Calculations on Pb2GeTe2Se (C2/c) with r²SCAN yield a volume of 30 Å³/atom.
Calculations on MgTiO3 (P-1, no. 2) with rigid-ion Morse (force field) yield a volume of 14 Å³/atom. Experimentally, MgTiO3 (R-3) has a volume of 10.26 Å³/atom (diffraction).